First-principles data

According to PBE, cubic HgPb2TeO6 (No. 225) (remark: doubtful: the gap is so narrow that the bands may be inverted) has an electron effective mass of 0.25 m_e. According to PBEsol, cubic perovskite KNiF3 (remark: doubtful) has a volume of 12.4 Å³/atom. According to LDA, orthorhombic Pb3HfNb2O9 (No. 65) has a lattice constant a of 5.725 Å, a lattice constant b of 17.05 Å, a lattice constant c of 4.032 Å, a density of 9.534 g/cm³, a mean distance to the nearest neighbour of 2.167 Å and a shortest distance from O to its first shell of neighbours of 1.984 Å. At the PBE level, tetragonal Sr2ZrTiO6 (No. 123) shows a formation energy of -3.17 eV/atom. According to PBEsol, rock-salt RbI (Fm-3m) (at 1.5 GPa) has a hole mass (harmonic mean over directions) of 0.895 m_e. At the LAK level, Pt3Pd3GeSi2 (P-62m) (+3.6% biaxial strain in the (0001) plane) shows a density of states within about 0.2 eV of the Fermi level of 0.174 states/eV per atom. At the LDA level, a sheet of NbWReS6 (under an in-plane biaxial strain of +2.4%) shows an electron affinity of 4.85 eV. At the MACE-MPA-0+D3(BJ) (machine-learned potential) level, 2H-CuGaO2 (No. 194) ((0001)-plane biaxial strain: +0.8%) shows an energy relative to the unstrained cell of 1.074 meV/atom and a mean in-plane stress, positive in tension of 1.891 GPa. At the PBE level, orthorhombic Sc3CoC4 (No. 71) shows a volume of 11.1 Å³/atom. Experiment gives it a volume of 11.11 Å³/atom (293 K, diffraction). According to PBE, Pd7Se2 (P21/c) (-2.4% biaxial strain in the (010) plane) has a density of states within about 0.4 eV of the Fermi level of 0.573 states/eV per atom. At the PBE level, Mo2Al2CN3 (P3m1) shows a volume of 9.8 Å³/atom. According to PBE+D3(BJ), hexagonal BiNbSe4 (No. 187) has a volume of 24.1 Å³/atom.